{"compound": "MnSeTe", "space_group": "P3m1, no. 156", "method": "LDA", "density of states within about 0.2 eV of the Fermi level [states/eV per atom]": 0.766, "mean Fermi velocity [10⁵ m/s]": 2.981, "spin polarisation near the Fermi level [%]": -43.70, "largest spin moment on one atom [μB]": 2.221}
{"compound": "Co-Ni-Pt-Al compound Co10NiPtAl4", "space_group": "Imm2, no. 44", "system": "-1.5% uniaxial strain along [100]", "method": "SOGGA", "density of states within about 0.4 eV of the Fermi level [states/eV per atom]": 1.197, "spin polarisation near the Fermi level [%]": -63.06, "largest spin moment on one atom [μB]": 1.356}
{"compound": "Ag2Li2TiS4", "space_group": "Aem2", "method": "MS-B86bl", "remark": "doubtful: it includes the strain energy of another functional's geometry", "energy of formation [eV/atom]": -0.87}
{"compound": "Sr4Ru2CoNiSi4", "space_group": "C2, no. 5", "method": "HSE", "density of states within about 0.4 eV of the Fermi level [states/eV per atom]": 0.516}
{"compound": "Ag-Sn compound Ag7Sn2", "space_group": "P-3m1, no. 164", "method": "PET-OMat-S (machine-learned potential)", "volume [Å³/atom]": 19.4}
{"compound": "CaB2Te4", "space_group": "I4/m", "method": "GGA-PBEsol", "remark": "without LO-TO splitting", "top optical phonon [cm-1]": 631}
{"compound": "V-Sn compound V2Sn", "space_group": "I4/mmm, no. 139", "system": "+3% biaxial strain in the (001) plane", "method": "PBEsol+DMFT", "calculated band gap [eV]": 0.00}
{"compound": "Lu-Co compound LuCo", "space_group": "R-3m, no. 166", "method": "GGA-PBEsol", "remark": "without LO-TO splitting", "top optical phonon [cm-1]": 194}
{"compound": "indium gallium aluminum phosphide (In2GaAl2P5)", "space_group": "I-4m2, no. 119", "method": "MACE-MPA-0 (machine-learned potential)", "bulk modulus [GPa]": 83}
{"compound": "211 MAX phase Nb2AlC", "method": "GGA-PBEsol", "volume [Å³/atom]": 14.3}
{"compound": "Mg5S2SeTe2", "space_group": "C2/m, no. 12", "method": "EV93", "hole mass (harmonic mean over directions) [m_e]": 0.439}
{"compound": "SrAg2SiO3Se", "space_group": "P1", "method": "GGA-PBEsol", "remark": "doubtful: it relaxed to a cell whose proportions differ from the given one's by over 8%", "energy of formation [eV/atom]": -1.59}
{"compound": "Ti-Ni-Ag-Al compound TiNiAgAl", "space_group": "F-43m, no. 216", "method": "HSE", "volume [Å³/atom]": 14.4}
{"compound": "rock-salt InAs", "system": "at 1 GPa", "method": "vdW-DF-C09", "elastic constant C44 [GPa]": 17.28, "Poisson's ratio (Hill average)": 0.320, "longitudinal speed of sound in a polycrystal [km/s]": 4.040, "transverse speed of sound in a polycrystal [km/s]": 2.079, "elastic Debye temperature [K]": 243.5, "measured": "InAs (F-43m) at ambient pressure: Poisson's ratio 0.28 (polycrystal), longitudinal speed of sound 4.28 km/s, transverse speed of sound 2.35 km/s; InAs (sphalerite, F-43m) at ambient pressure: Debye temperature 249 K (0 K)"}
{"compound": "CO2", "space_group": "P42/mnm, no. 136", "system": "at 2 GPa", "method": "HSE06+D3", "volume [Å³/atom]": 12.9, "measured": "CO2 (Pa-3) at ambient pressure: volume 14.82 Å³/atom (150 K, diffraction)"}
{"compound": "Zr2Ti4TaMoGe4", "space_group": "I4mm", "method": "GGA-PBEsol", "density of states within about 0.4 eV of the Fermi level [states/eV per atom]": 0.716, "shear modulus (Hill average) [GPa]": 62.86, "Young's modulus (Hill average) [GPa]": 166.6, "elastic constant C11 [GPa]": 282.0, "elastic constant C12 [GPa]": 79.33, "elastic constant C13 [GPa]": 99.69}
{"compound": "MgPb4SSe4", "space_group": "I4/m, no. 87", "method": "HSE", "calculated smallest direct gap [eV]": 1.509, "hole mass (harmonic mean over directions) [m_e]": 0.213}
{"compound": "Nb2Re2S7Te", "space_group": "Pm, no. 6", "system": "+0.5% uniaxial strain along [010]", "method": "r2SCAN+rVV10", "calculated band gap [eV]": 0.65}
{"compound": "ruthenium cobalt nickel silicide (RuCo2Ni2Si10)", "space_group": "R3m, no. 160", "system": "-3.6% biaxial strain in the (0001) plane", "method": "GGA-PBEsol", "volume [Å³/atom]": 12.6}
{"compound": "15R-ZnS", "space_group": "R3m, no. 160", "method": "HSE", "energy of formation [eV/atom]": -0.97, "measured": "ZnS (phase not stated): formation enthalpy -48.5 kcal/mol (298 K)"}
{"compound": "magnesium thallium cadmium fluoride (MgTl2CdF6)", "space_group": "P4/mmm, no. 123", "system": "at 3 GPa", "method": "HSE", "mean electron mass [m_e]": 0.46}
{"compound": "Co-Ni compound Co3Ni2", "space_group": "P4/mmm, no. 123", "system": "+2.25% biaxial strain in the (110) plane, other dimensions held", "method": "PET-OMat-S (machine-learned potential)", "energy relative to the unstrained cell [meV/atom]": 13.36, "mean in-plane stress, positive in tension [GPa]": 8.427}
{"compound": "calcium magnesium zinc nitride (Ca2MgZnN)", "space_group": "P4/mmm, no. 123", "method": "r²SCAN", "bulk modulus [GPa]": 57}
{"compound": "gallium tin bismuth arsenide (Ga2Sn4BiAs)", "space_group": "Aem2, no. 39", "method": "LDA", "density of states within about 0.4 eV of the Fermi level [states/eV per atom]": 0.165}
{"compound": "Ba-Pd-Sn compound BaPdSn2", "space_group": "C2/c, no. 15", "method": "PET-MAD-S 1.6 (machine-learned potential)", "lowest optical phonon at the zone centre (negative if imaginary) [cm⁻¹]": 25.14}
{"compound": "sodium lithium lead chloride (NaLiPb2Cl6)", "space_group": "R3, no. 146", "system": "on the lattice of NaLiSn2Cl6", "method": "vdW-DF2", "hole mass (harmonic mean over directions) [m_e]": 3.183}
{"compound": "rubidium potassium sodium antimonide (RbKNaSb)", "space_group": "P-3m1, no. 164", "method": "r²SCAN", "elastic Debye temperature [K]": 177.8}
{"compound": "calcium carbide (CaC2)", "space_group": "P42/mnm, no. 136", "method": "WC", "remark": "doubtful: it includes the strain energy of another functional's geometry", "energy of formation [eV/atom]": 0.09, "measured": "CaC2 (C11, I4/mmm): formation enthalpy -59.8 kJ/mol (298 K)"}
{"compound": "chalcopyrite ZnGeP2", "space_group": "I-42d", "system": "-1.5% biaxial strain in the (110) plane", "method": "PET-OMat-S (machine-learned potential)", "volume [Å³/atom]": 20.0, "measured": "unstrained ZnGeP2 (I-42d): volume 20.05 Å³/atom (diffraction)"}
{"compound": "tantalum chromium sulfide (TaCr3S8)", "space_group": "R-3m, no. 166", "system": "spins parallel", "method": "LDA", "density of states within about 0.4 eV of the Fermi level [states/eV per atom]": 0.592, "spin polarisation near the Fermi level [%]": 56.94, "largest spin moment on one atom [μB]": 2.061}
{"compound": "Sr4PdAu3", "space_group": "Pmm2", "system": "+1.5% uniaxial strain along [001]", "method": "r²SCAN", "lattice constant a [Å]": 4.303, "lattice constant b [Å]": 4.642, "lattice constant c [Å]": 11.70, "density [g/cm³]": 7.449, "mean distance to the nearest neighbour [Å]": 3.075, "shortest distance from Au to its first shell of neighbours [Å]": 2.875}
{"compound": "tin lead zinc selenide (Sn4PbZnSe6)", "space_group": "C2/m, no. 12", "method": "r²SCAN", "hole mass (harmonic mean over directions) [m_e]": 0.161, "median energy of the optical transitions [eV]": 2.467}